Simulation summary

Crystal	Space group	Case	Method	Computed lowest direct band-gap energy E_dir [eV]	expt.
trigonal Al2GaIn3N6	P3m1, #156	-	vdW-DF-C09	0.545	-
rhombohedral SnS2 (tin disulfide)	R-3m, #166	-	r²SCANh	2.174	SnS2 (P-3m1): smallest direct gap 2.88 eV (optical measurement)
rhombohedral SnMg4Se2Te3	R3m, #160	-	HISS+SOC	1.722	-
rhombohedral Sn2RbCsO3	R-3m, #166	at 6 GPa	r²SCAN+rVV10	0.750	-
ScSI	R-3m	-	DD-RSH-CAM	3.409	-
tetragonal AlGa2BN4	P-42m, #111	under +2.25% shear between [100] and [001]	DSH	4.675	-
RbNa3Te2	P-3m1	on the lattice of RbAg3Te2	HSE06	1.795	-
monoclinic Ga2InAl2As5	Cm, #8	-	HSE06	1.530	-
PbBiVO5	P-1	-1% uniaxial strain along [001]	HSE06	4.018	-
tetragonal Al3NAs2	I-4m2, #119	-	GW (G₀W₀@r²SCAN)	1.167	-
SiGe3	R3m	-1.5% biaxial strain in the (0001) plane	r2SCAN	1.020	-
monoclinic AuAsS2	Pm, #6	-	HSE06+D3	1.348	-
triclinic In9Al3Ru4	P1, #1	biaxial ε∥ = +1.2%, (001) plane	TPSSh	0.924	-
monoclinic Pb2ZnMgBr8	C2/m, #12	-4.5% strain along the [010] axis, no transverse cell relaxation	r²SCAN+D3(BJ)	3.134	-
tetragonal AgLaOSe	P4/nmm, #129	-	SCAN	1.608	-
CsNaZnO2	C2/c	-	r2SCAN	2.859	-